First-principles data

| Compound | Symmetry | Case | Method | Remark | V/N [Å3/atom] | lab value |
|---|---|---|---|---|---|---|
| Ca₂Zr₃O₈ | C2/m | - | SevenNet-l3i5 (machine-learned potential) | - | 14.8 | - |
| C10H10F6IN2P | C2/m | - | r²SCAN+D3(BJ) | - | 11.8 | volume = 12.15 Å³/atom (100 K, diffraction) |
| VSi2C3 | Cmc21 | Cmc21 order with 44% unlike pairs | r²SCAN | - | 10.8 | - |
| MgCdGe2O4 | Pmm2 | - | r²SCAN+D3(BJ) | - | 14.3 | - |
| Sr₃Ga₂S₆ | I4/mmm | - | TM | - | 23.6 | - |
| BaTeSe₂ | P4mm | - | PET-OMat-S (machine-learned potential) | - | 32.5 | - |
| Rb2K2Ag2AsP | P1 | - | PBEsol | - | 29.5 | - |
| In5Sb3As2 | C2 | - | r²SCAN | - | 32.4 | - |
| Sc2In3YN6 | P3m1 | - | PBEsol | - | 12.4 | - |
| BaLa2Ir | R-3m | +1% biaxial strain in the (0001) plane | vdW-DF-cx | - | 37.2 | - |
| Si₃Sn | Fm3̄m | - | SevenNet-l3i5 (machine-learned potential) | - | 18.3 | - |
| CrRh₃ | Pm3̄m | spins tetrahedral | r²SCAN | doubtful | 13.5 | - |
| Ag₁₂CuIn₃ | P4/mmm | -1.2% uniaxial strain along [110] | PBEsol | - | 17.1 | - |
| NaInBi | P1 | - | r²SCAN | - | 32.3 | - |
| Al6Se5S | P3m1 | - | r²SCAN+D3(BJ) | - | 24.3 | - |
| V₄Fe₅Ge | P4/mmm | - | WC | - | 11.6 | - |
| VMnCoGe | P4mm | - | TM | - | 11.7 | - |
| Mo₃Pt₅ | Pmm2 | +1.2% uniaxial strain along [100] | r²SCAN | - | 15.4 | - |
| Be₂Zn₅Se₂Te₅ | R3m | - | PET-OMat-S (machine-learned potential) | - | 25.9 | - |
| Ba₃La₆Fe₂Co | P3̄1m | - | r²SCAN | - | 36.3 | - |
| K₂Pd₂CoS₄ | Fmmm | spins alternating (001) planes | PBEsol | - | 22.1 | - |
| W₃TiC₂Ge₂ | P3m1 | - | r²SCAN | - | 13.3 | - |
| AgSbF₄ | P4/mmm | - | HSE06 | - | 14.8 | - |
| MoV₃S₄Se₄ | P3m1 | - | rev-vdW-DF2 | - | 18.5 | - |